compound  space group  system  method  result  lab value
Ta3Sn  No. 223  -  optB88-vdW  V/N 19 Å3/atom  volume = 18.36 Å³/atom (diffraction)
RbPO2H2  No. 62  selenium incorporated on the oxygen sublattice, 1 in 16  N12  calculated maximum gap around the Fermi energy 4.342 eV; calculated HOMO-LUMO gap 4.342 eV  -
TiTa5NiPt  Pmm2  -  r²SCAN  transverse wave speed cT in a polycrystalline solid 2.686 km s⁻¹; Debye temperature (elastic) 350.1 K  -
ScAl2N3  No. 8  carbon incorporated on the nitrogen sublattice (site 2 of 6), 8.33% C  r²SCAN  net μ_spin per cell 0.998 Bohr magnetons; largest local spin magnetic moment μ_spin 0.323 Bohr magnetons  -
V2W  No. 12  -  GGA-PBEsol  bulk elastic modulus 237 GPa  -
Mg3Zn5S3O2SeTe2  No. 25  -  MACE-MPA-0 (machine-learned potential)  G_VRH 17.95 GPa; Hill Young's modulus EH 48.65 GPa; highest zone-center phonon frequency of the computed cell 397.9 cm^-1; ν_VRH 0.355; polycrystalline longitudinal sound velocity 4.326 km s⁻¹; transverse wave speed cT in a polycrystalline solid 2.050 km s⁻¹  -
In2BiSe  C2/m  -  r²SCAN  average DOS within approximately ±0.4 eV of the Fermi level 0.340 states/eV per atom  -
Fe6CoPd3Ni2  No. 99  -  r²SCAN  average DOS within approximately ±0.4 eV of the Fermi level 0.662 states/eV per atom; spin polarization near EF -62.20 %; largest local spin magnetic moment μ_spin 3.248 Bohr magnetons  -